{"compound": "CsAgAu2Te2", "space_group": "C2/m", "method": "r2SCAN meta-GGA", "volume [Å³/atom]": 37.7}
{"compound": "Na8Pd9Pb3", "space_group": "R-3m", "method": "DFT (PBE)", "volume [Å³/atom]": 21.4}
{"compound": "Nb2Au", "space_group": "I4/mmm", "method": "r2SCAN meta-GGA", "density [g/cm³]": 11.82, "cohesive energy [eV/atom]": 5.40, "states at Fermi level [per eV per atom]": 1.077}
{"compound": "MgZnNBr", "space_group": "Pnma", "method": "r2SCAN meta-GGA", "density [g/cm³]": 4.04, "energy above competing phases [meV/atom]": -34, "cohesive energy [eV/atom]": 3.23}
{"compound": "BaGaGeH", "space_group": "P3m1", "method": "r2SCAN meta-GGA", "formation energy [eV/atom]": -0.62}
{"compound": "TbCuO2", "space_group": "P63/mmc", "method": "r2SCAN meta-GGA", "remark": "4f moments left out", "net magnetic moment [μB/atom]": 0.00}
{"compound": "RbMnO2", "space_group": "P-62c", "method": "r2SCAN meta-GGA", "remark": "the magnetic order is undecided", "net magnetic moment [μB/atom]": 1.00}
{"compound": "TaOs6Ir3", "space_group": "P21/m", "method": "DFT (PBE)", "density [g/cm³]": 21.58, "energy above competing phases [meV/atom]": 47, "cohesive energy [eV/atom]": 8.29, "states at Fermi level [per eV per atom]": 0.56}
{"compound": "Ca2BeWO6", "space_group": "I4/m", "method": "HSE06 hybrid DFT", "volume [Å³/atom]": 10.4}
{"compound": "Sc3TlN", "space_group": "Pm-3m", "method": "DFT (PBE)", "density [g/cm³]": 6.56, "energy above competing phases [meV/atom]": -129, "cohesive energy [eV/atom]": 4.99, "states at Fermi level [per eV per atom]": 0.48}
{"compound": "PON (phosphorus oxynitride)", "space_group": "I-4m2", "method": "r2SCAN meta-GGA", "volume [Å³/atom]": 13.5}
{"compound": "Fe3O4 (iron(II,III) oxide)", "space_group": "Cm", "method": "r2SCAN+U", "density [g/cm³]": 5.13, "experimental value": "Fe3O4 (inverse spinel, Fd-3m): density 5.2 g/cm³"}
{"compound": "RbAgCuF6", "space_group": "C2/c", "method": "r2SCAN meta-GGA", "volume [Å³/atom]": 15.3}
{"compound": "cubic perovskite cesium calcium chloride", "method": "r2SCAN meta-GGA", "formation energy [eV/atom]": -2.62}
{"compound": "K2O (potassium oxide)", "space_group": "I41/amd", "method": "HSE06 hybrid DFT", "theoretical least direct gap [eV]": 1.46}
{"compound": "ZrMo2O8 (zirconium molybdate)", "space_group": "P-3m1", "method": "r2SCAN+rVV10", "density [g/cm³]": 4.07, "cohesive energy [eV/atom]": 6.24, "experimental value": "ZrMo2O8 (monoclinic, C2/c): density 4.771 g/cm³ (powder, X-ray density, X-ray diffraction)"}
{"compound": "NaLaS2 (sodium lanthanum sulfide)", "space_group": "R3m", "method": "an optimally tuned hybrid with spin-orbit coupling", "theoretical band gap [eV]": 4.07}
{"compound": "Cs3FeO3", "space_group": "P63/m", "method": "r2SCAN+rVV10", "volume [Å³/atom]": 26.2}
{"compound": "FeRe2O8", "space_group": "C2/m", "method": "r2SCAN+U", "volume [Å³/atom]": 18.8}
{"compound": "NaMnSb", "space_group": "P4/nmm", "method": "r2SCAN+rVV10", "volume [Å³/atom]": 24.2}
{"compound": "Fe2O(AsO4)", "space_group": "I41md", "method": "r2SCAN+U", "formation energy [eV/atom]": -1.55}
{"compound": "CsWF7 (cesium heptafluorotungstate(VI))", "space_group": "R3m", "method": "PBE0", "theoretical band gap [eV]": 7.31}
{"compound": "SrLu2O4 (strontium lutetium oxide)", "space_group": "Cmcm", "method": "HSE06 hybrid DFT", "theoretical band gap [eV]": 4.73}
{"compound": "RhSi", "space_group": "P4/mmm", "method": "r2SCAN meta-GGA", "volume [Å³/atom]": 12.8, "experimental value": "RhSi (P21/c): volume 13.04 Å³/atom (diffraction)"}
{"compound": "Tl2GaAlSe4", "space_group": "P-4m2", "method": "r2SCAN+rVV10", "volume [Å³/atom]": 25.8}
{"compound": "Fe2CuAl5", "space_group": "Pnnm", "method": "r2SCAN meta-GGA", "largest atomic moment [μB]": 1.17, "magnetisation [T]": 0.19, "size of the spin polarisation at Fermi level [%]": 99, "lead of parallel spins over the best other order [meV per magnetic atom]": 12}
{"compound": "RbCuO", "space_group": "Cmcm", "method": "r2SCAN+rVV10", "volume [Å³/atom]": 22.9, "experimental value": "RbCuO (I4/m): volume 22.12 Å³/atom (diffraction)"}
{"compound": "Na2CdZnSb2", "space_group": "Pmn21", "method": "DFT (PBE)", "density [g/cm³]": 4.95, "energy above competing phases [meV/atom]": 14, "cohesive energy [eV/atom]": 1.88, "states at Fermi level [per eV per atom]": 0.015}
{"compound": "InAlSi2O6", "space_group": "P-1", "method": "r2SCAN meta-GGA", "net magnetic moment [μB/atom]": 0.00}
{"compound": "Ba2MgTeO6", "space_group": "Fm-3m", "method": "r2SCANh", "formation energy [eV/atom]": -2.52}
{"compound": "alpha-strontium", "system": "non-spin-polarized", "method": "r2SCAN+D3", "density [g/cm³]": 2.62, "states at Fermi level [per eV per atom]": 1.51, "experimental value": "Sr (α, Fm-3m): density 2.6 g/cm³ (300 K)"}
{"compound": "Sr3TeS2", "space_group": "P-3m1", "method": "r2SCAN meta-GGA", "formation energy [eV/atom]": -2.29}